Computed values

* 10H-zinc monosulfide, (0001) in-plane biaxial strain of -2.4%, no out-of-plane cell relaxation: HSEsol theoretical direct gap E_g,dir 3.410 eV [experimental value: unstrained ZnS (F-43m): band gap = 3.7 eV (295 K, optical transmission)]
* Hg3Mg2Te5 (I-4m2, tetragonal): PBEsol frequency of the lowest Γ-point optical mode (negative values denote imaginary frequencies) 20.20 1/cm
* RuNb3 (Pm-3n, cubic): PET-OMAD-S (machine-learned potential) Poisson's ratio (Voigt–Reuss–Hill average) 0.333, speed of sound (longitudinal, polycrystalline) 5.513 km s⁻¹, polycrystalline shear wave velocity 2.760 km s⁻¹, elastic Debye temperature θ_D 360.9 K
* MnRh2 (C2/m), on the lattice of MnPd2: HSE06 DOS within ~0.2 eV of E_F 0.609 states/eV per atom, spin polarisation in the vicinity of the Fermi level -0.11 %, largest local magnetic moment (spin contribution) 4.385 μB
* tellurium (P3121, trigonal), uniaxially strained by +0.5% along [0001]: r²SCAN (remark: without LO-TO splitting) top zone-centre optical mode 143 1/cm [experimental value: unstrained Te (P3221): highest zone-centre phonon = 142 cm⁻¹ (Raman)]
* CuCa (Pm-3m, cubic): HSE06 atomic volume 23.5 A^3/atom
* GaAlTi6C2 (Fm-3m, cubic): r²SCAN calculated density 4.703 g/cm³, average nearest-neighbour interatomic distance 2.253 Å, lattice parameter a 8.321 Å, mean separation ⟨d⟩ between aluminum and its 12 closest neighbors 2.942 Å, mean separation ⟨d⟩ between gallium and its 12 closest neighbors 2.942 Å
* marcasite-type copper diselenide: PBEsol intrinsic resistivity at 300 K 25.7 μΩ·cm